3C-SiC [F-43m]; PBE; a-axis lattice constant: 4.389 angstrom; vs measured: a = 4.359 Å (3C, 300 K)
GeSb₂Te₄ [#160]; r2SCAN+rVV10; a-axis lattice constant: 4.247 angstrom; unit cell dimension c: 42.01 angstrom; crystallographic density D_x: 6.273 g/cc; mean NN distance: 2.970 angstrom; mean spacing of neighbouring layers: 14.00 angstrom; vs measured: GeSb2Te4 (stable, layered, R-3m): density 6.467 g/cm³ (calculated from lattice parameters)
AlCu [#2], Pb on the Al site (Pb_Al) (next to 5 Al and 6 Cu), substituted fraction x = 1/15; PBEsol; a-axis lattice constant: 4.082 angstrom; length of lattice vector b: 6.387 angstrom; unit cell dimension c: 6.365 angstrom; avg. dopant–NN distance (11 neighbors): 2.858 angstrom; relative change in volume per atom: 2.917 %
InGa₃AlAs₅ [#44], Si on the As site (Si_As) (site 5 of 5), 20% Si-doped; PBE; a-axis lattice constant: 4.084 angstrom; length of lattice vector b: 4.082 angstrom; unit cell dimension c: 29.48 angstrom; avg. dopant–NN distance (4 neighbors): 2.471 angstrom; relative change in volume per atom: -0.900 %
Co₂NiAl [#139]; PBE; a-axis lattice constant: 3.550 angstrom; unit cell dimension c: 7.237 angstrom; crystallographic density D_x: 7.410 g/cc; mean NN distance: 2.511 angstrom; shortest nearest-neighbor distance: 2.511 angstrom
ordered Hf₀.₇₅Ti₀.₂₅O₂ [#42], La on the Hf site (La_Hf) (8-fold site), substituted fraction x = 1/6; PBE; a-axis lattice constant: 7.281 angstrom; length of lattice vector b: 7.190 angstrom; unit cell dimension c: 10.85 angstrom; avg. dopant–NN distance (8 neighbors): 2.445 angstrom; relative change in volume per atom: 6.207 %
CoNiF₄ [#65]; PBE; a-axis lattice constant: 6.676 angstrom; length of lattice vector b: 6.692 angstrom; unit cell dimension c: 3.147 angstrom
trigonal BaSi₂ [#164]; r²SCAN; a-axis lattice constant: 4.057 angstrom; unit cell dimension c: 5.378 angstrom; vs measured: a = 4.047, c = 5.33 Å (experimental value quoted from Evers)
rhombohedral GeSe [#160]; PBEsol; a-axis lattice constant: 3.916 angstrom; unit cell dimension c: 9.836 angstrom; crystallographic density D_x: 5.782 g/cc; mean NN distance: 2.662 angstrom; mean bond length at the Se site for 6-fold coordination: 2.799 angstrom; vs measured: c = 10.01 Å (powder XRD); GeSe (orthorhombic, Pnma): density 5.52 g/cm³
Mn₂P [#189], Te on the P site (Te_P) (site 1 of 2), substituted fraction x = 1/9; PBE; a-axis lattice constant: 6.164 angstrom; unit cell dimension c: 3.291 angstrom; avg. dopant–NN distance (9 neighbors): 2.596 angstrom; relative change in volume per atom: 4.093 %
LiPtIn₂ [#225]; PBE; a-axis lattice constant: 6.620 angstrom
FeB-type TiSi; PBEsol; a-axis lattice constant: 6.463 angstrom; length of lattice vector b: 3.624 angstrom; unit cell dimension c: 4.968 angstrom; vs measured: a = 6.55, b = 3.64, c = 4.99 Å (published cell of synthetic TiSi, on the paper's own axes)
In4AlGaAs6 [Cm]; r²SCAN; a-axis lattice constant: 7.303 angstrom; length of lattice vector b: 12.63 angstrom; unit cell dimension c: 7.303 angstrom; crystallographic density D_x: 5.263 g/cc; mean NN distance: 2.518 angstrom; lattice parameter β (conventional cell): 109.7 deg
ThSb₂, (100) thin film, with a thickness of about 9 Å; PBEsol; a-axis lattice constant: 4.373 angstrom; length of lattice vector b: 8.959 angstrom; mean NN distance: 3.067 angstrom; thickness between the outermost atoms: 7.664 angstrom
Si₂GeN₄ [#11], C on the N site (C_N) (site 4 of 4), substituted fraction x = 1/16; LDA; a-axis lattice constant: 7.768 angstrom; length of lattice vector b: 2.936 angstrom; unit cell dimension c: 7.803 angstrom; avg. dopant–NN distance (3 neighbors): 1.831 angstrom; relative change in volume per atom: 1.296 %
In2SeS [Pmn21]; PBEsol; a-axis lattice constant: 4.039 angstrom; length of lattice vector b: 10.88 angstrom; unit cell dimension c: 4.434 angstrom; crystallographic density D_x: 5.807 g/cc; mean NN distance: 2.581 angstrom; shortest nearest-neighbor distance: 2.514 angstrom
Hf₅ZrN₆ [#10], O on the N site (O_N) (site 2 of 4), substituted fraction x = 1/12; PBEsol; a-axis lattice constant: 5.520 angstrom; length of lattice vector b: 3.184 angstrom; unit cell dimension c: 7.791 angstrom; avg. dopant–NN distance (6 neighbors): 2.308 angstrom; relative change in volume per atom: 0.080 %
LiNbO3-type ScFeO3 [R3c]; PBE; a-axis lattice constant: 5.222 angstrom; unit cell dimension c: 14.06 angstrom; vs measured: a = 5.197, c = 13.936 Å (powder)
Mo2SSe3 [Pmn21], Cl substituting for Se (site 1 of 3), 1 in 12; PBE+D3(BJ); a-axis lattice constant: 3.232 angstrom; length of lattice vector b: 5.599 angstrom; unit cell dimension c: 12.54 angstrom; avg. dopant–NN distance (3 neighbors): 2.498 angstrom; relative change in volume per atom: -0.881 %
W3MoS5Se3 [Cm], P substituting for S (site 5 of 5), 20% P; PBE+D3(BJ); a-axis lattice constant: 25.03 angstrom; length of lattice vector b: 3.210 angstrom; unit cell dimension c: 5.547 angstrom; avg. dopant–NN distance (3 neighbors): 2.430 angstrom; relative change in volume per atom: -1.139 %
CsRbSnBr₆ [#216]; PBE; a-axis lattice constant: 11.13 angstrom; crystallographic density D_x: 3.938 g/cc; mean NN distance: 2.939 angstrom; shortest nearest-neighbor distance: 2.655 angstrom
TaRu2Al [P4/mmm], Ge substituting for Al, 12.5% Ge; PBE; a-axis lattice constant: 3.117 angstrom; unit cell dimension c: 6.099 angstrom; avg. dopant–NN distance (8 neighbors): 2.645 angstrom; relative change in volume per atom: -0.021 %
GeGa₂Sb₂Te₇ [#156]; r2SCAN+rVV10; a-axis lattice constant: 4.150 angstrom; unit cell dimension c: 23.58 angstrom
Fe₃O₄ [#141], Mn on the Fe site (Mn_Fe) (4-fold site), substituted fraction x = 1/12; PBE (remark: not the ground state); a-axis lattice constant: 6.020 angstrom; unit cell dimension c: 8.407 angstrom; avg. dopant–NN distance (4 neighbors): 1.853 angstrom; relative change in volume per atom: -1.395 %
Ga₄Al₃P₇ [#160], Si on the Ga site (Si_Ga) (site 1 of 4), 8.33% Si-doped; PBE; a-axis lattice constant: 3.890 angstrom; unit cell dimension c: 66.55 angstrom; avg. dopant–NN distance (4 neighbors): 2.297 angstrom; relative change in volume per atom: -0.491 %
TiMoSi₂ [#31]; PBE; a-axis lattice constant: 3.964 angstrom; length of lattice vector b: 6.067 angstrom; unit cell dimension c: 4.856 angstrom
SnBiSbSe₄, Cd on the Bi site (Cd_Bi) in a sheet, substituted fraction x = 1/4; r²SCAN; a-axis lattice constant: 4.113 angstrom; thickness between the outermost atoms: 10.43 angstrom; avg. dopant–NN distance (6 neighbors): 2.921 angstrom; relative variation of the area per atom: -1.018 %
Sc₅InN₆ [#10], S on the N site (S_N) (site 1 of 4), substituted fraction x = 1/12; PBE; a-axis lattice constant: 5.638 angstrom; length of lattice vector b: 3.263 angstrom; unit cell dimension c: 7.990 angstrom; avg. dopant–NN distance (6 neighbors): 2.467 angstrom; relative change in volume per atom: 4.319 %
ordered Ta₃Sn₀.₅Ge₀.₅ [#200]; PBEsol; a-axis lattice constant: 5.195 angstrom
TiMoAl₆ [#12], Zn on the Al site (Zn_Al) (next to 8 Al, 3 Mo and 1 Ti), substituted fraction x = 1/18; r²SCAN; a-axis lattice constant: 9.260 angstrom; length of lattice vector b: 3.763 angstrom; unit cell dimension c: 7.599 angstrom; avg. dopant–NN distance (12 neighbors): 2.771 angstrom; relative change in volume per atom: -0.266 %
Nb2AsP [Imm2], Ge substituting for As, 11.1% Ge; PBEsol; a-axis lattice constant: 3.355 angstrom; length of lattice vector b: 3.409 angstrom; unit cell dimension c: 11.44 angstrom; avg. dopant–NN distance (6 neighbors): 2.604 angstrom; relative change in volume per atom: 0.055 %
Hf₂Zr₂CN₃ [#160], S on the N site (S_N) (next to 3 Hf and 3 Zr), substituted fraction x = 1/12; PBE; a-axis lattice constant: 3.281 angstrom; unit cell dimension c: 32.16 angstrom; avg. dopant–NN distance (6 neighbors): 2.476 angstrom; relative change in volume per atom: 2.847 %